First-principles data

At the PBE+D3(BJ) level, BeIBr in No. 46 shows a static k value of 4.
At the LDA level, CaSrTi2O6 in P4mm (remark: doubtful: it includes the strain energy of another functional's geometry) shows a formation energy from the elements of -3.5 eV per atom.
According to PBE, TiPdZn2 in Fm-3m has a V/N of 15 Å^3/atom.
At the PET-MAD-S 1.6 (machine-learned potential) level, AlBaS2F in No. 123 shows a V/N of 19 Å^3/atom.
According to r2SCAN, Al4CdO7 in No. 15 (+2.4% axial strain in the [100] direction) has a conduction-band effective mass of 0.42 m0.
At the PBE+SOC level, fluorite-type Sn2Pt shows a density of electronic states g(E) within roughly 0.2 eV on either side of the Fermi level of 0.344 states/eV per atom and a mean magnitude of the group velocity on the Fermi surface of 8.410 10⁵ m/s.
According to PET-OMat-S (machine-learned potential), MnPtTe2 in Imm2 (+2.4% biaxial strain in the (001) plane) has a V/N of 23 Å^3/atom.
At the optB88-vdW level, hcp indium metal (remark: without LO-TO splitting) shows a highest phonon wavenumber at q = 0 (without LO–TO splitting) of 109 cm^-1.
At the PBEsol level, PbCd5S2Se4 in Cm (+1.5% uniaxial strain along [010]) shows a calculated VBM–CBM gap of 0.7 eV.
At the vdW-DF-C09 level, TaMo3S8 in Imm2 (+1% uniaxial strain along [010], other dimensions held) shows a density of electronic states g(E) within roughly 0.4 eV on either side of the Fermi level of 0.231 states/eV per atom.
According to Vashishta (force field), SiO2 in P6222 (+1.5% biaxial strain in the (10-10) plane) has a V/N of 14 Å^3/atom. In experiments on unstrained SiO2 (P6222), the volume is 13.23 Å³/atom (diffraction).
At the PBEsol+D3 level, ordered Cd0.5Zn0.5Te in No. 160 (remark: without LO-TO splitting) shows a highest phonon wavenumber at q = 0 (without LO–TO splitting) of 189 cm^-1.
At the revPBE level, cubic lanthanum(III) hydride (+0.5% axial strain in the [110] direction) shows a V/N of 11 Å^3/atom.
According to LDA, Mo3Ta3C4 in No. 156 (+0.8% biaxial strain parallel to (0001)) has a density of electronic states g(E) within roughly 0.4 eV on either side of the Fermi level of 0.477 states/eV per atom.
According to LDA, FePd3B2 in Fmm2 (remark: not the ground state) has a density of electronic states g(E) within roughly 0.2 eV on either side of the Fermi level of 0.704 states/eV per atom, a spin polarization P close to the Fermi level of -43.69 % and a maximum spin magnetic moment on a single atom of 2.532 μ_B.
According to r2SCAN, Ti2ZrHfSe8 in No. 25 (remark: doubtful: the average over energy may be far from the value at the Fermi level itself, and can even change the other way) has a density of electronic states g(E) within roughly 0.4 eV on either side of the Fermi level of 0.245 states/eV per atom.
At the PBE+D3(BJ) level, 2H-zinc monosulfide shows a calculated smallest valence-to-conduction band gap at the same k-point of 2.244 eV. As measured, ZnS (P63mc) has a band gap of 3.91 eV (2H, 2 K, gap at Gamma).
According to PBEsol, chalcopyrite MgSiN2 in I-42d has a V/N of 11 Å^3/atom.
According to r2SCAN, Ge2BiSbTe5 in No. 8 (-2.25% biaxial strain parallel to (001)) has a largest Ge–ligand distance in the first coordination shell of 3.381 Å and a lattice strain perpendicular to the (001) planes of 1.441 %.
According to PBE, InSc4B2N7 in No. 8 (+1% biaxial strain parallel to (001)) has a direction-averaged hole mass m_h (harmonic mean) of 0.633 m0, a strain-induced change in total energy of 1.569 meV/atom and an avg. in-plane stress (+ = tension) of 2.231 GPa.
At the MS2 level, CoMnF4 in No. 65 shows a maximum spin magnetic moment on a single atom of 4.572 μ_B.
At the MACE-MPA-0 (machine-learned potential) level, tetragonal strontium tin oxide shows an energy difference ΔE with respect to the Imma phase of 4.91 meV/atom.
According to r2SCAN, Zr2Hf3C2N3 in No. 160 has a density of electronic states g(E) within roughly 0.2 eV on either side of the Fermi level of 0.227 states/eV per atom.
According to revPBE, HfTaNb2N4 in P2/m (at 10 GPa) has a density of electronic states g(E) within roughly 0.2 eV on either side of the Fermi level of 0.363 states/eV per atom.